DFT results

compound, symmetry, case, theory, remark, V/N [A^3/atom], lab value
PbSb2O6-type CaSb2O6, -, -4.5% biaxial strain in the (0001) plane, rev-vdW-DF2, -, 12.9, "unstrained CaSb2O6 (P-31m): volume 13.27 Å³/atom (294 K, diffraction)"
LuScN2, C2/m, -, r2SCAN+SOC, -, 12.3, -
α-YSF, P4/nmm, -, PET-OMat-S (machine-learned potential), -, 16.4, YSF (P63/mmc): volume 19.88 Å³/atom (diffraction)
H4GeNCl3, R3, at 0.5 GPa, HSE06+D3, -, 17.5, -
CsGeTlCl6, P312, -, PET-MAD-S 1.6+D3(BJ) (machine-learned potential), -, 34.7, -
YInSc2Te2, P4mm, +0.8% biaxial strain in the (001) plane, DFT (PBEsol), -, 25.7, -
CaAuH3, R3m, -, SG4, -, 11.9, -
Au5Pt3, P4/mmm, -, DFT (LDA), -, 15.9, -
AuPd2, Immm, -, TM, -, 15.5, -
Nb3In, Pm-3n, +1% biaxial strain in the (110) plane, DFT (r2SCAN), -, 18.7, unstrained Nb3In (Pm-3n): volume 18.64 Å³/atom (diffraction)
Al6PAs5, C222, -, DFT (r2SCAN), -, 22.4, -
TaMoS3Te, P3m1, -, HSE06+D3(BJ), -, 18.8, -
CsBe4P2As, P4/mmm, -, LAK, -, 18.1, -
HfPtSSe3, P3m1, at 3 GPa, r2SCAN+D3(BJ), -, 21.3, -
Cd3Hg2SSe4, R3m, -, DFT (r2SCAN), -, 28.4, -
MgZnGe2As4, I-4, -, DFT (r2SCAN), -, 23.6, -
LaPdMnGe2, I-4m2, at 10 GPa, hybrid DFT (HSE06), doubtful, 18.1, -
Sc4Nb4SnGe3, I4mm, -, DFT (r2SCAN), -, 19.7, -
PdZn3, Cmcm, -, DFT (r2SCAN), -, 14.0, -
Sc2GeTe, R-3m, -, rev-vdW-DF2, -, 23.0, -
KHF2, R-3m, -, PET-MAD-S 1.6 (machine-learned potential), -, 16.9, KHF2 (I4/mcm): volume 13.68 Å³/atom (diffraction)
InZnGa6, P4/mmm, -, DFT (PBEsol), -, 18.3, -
Heusler ZrNi2Ga, Fm-3m, -, HISS+SOC, -, 13.8, volume 14.21 Å³/atom (diffraction)
Zr2PSe2, C2/m, -, vdW-DF3-opt1, -, 21.8, -
La2ZnPdO6, R-3, -, DFT (PBEsol), -, 12.2, -
Au3N, Pm-3m, -, hybrid DFT (HSE06), -, 19.6, -
SrCa3Au4P4, C2/m, -, hybrid DFT (HSE06), -, 21.4, -
Y2Ni2In, Immm, -, hybrid DFT (HSE06), -, 19.9, -
In2P2S2Te3Se3, P1, -, DFT (PBEsol), -, 29.0, -
SnSi5C6, P3m1, -1.6% biaxial strain in the (0001) plane, GFN1-xTB (tight binding), -, 11.3, -
LiYI4, C2/m, -, HSE06+D3, -, 38.1, -
W2CrSe4Te2, P3m1, -2.4% uniaxial strain along [0001], rVV10, not the ground state; doubtful, 22.6, -